alpha-IrSn4
functional: hybrid DFT (HSE06)
volume: 23.1 Å³ per atom
observed: IrSn4 (I41/acd): volume = 22.66 Å³/atom (diffraction)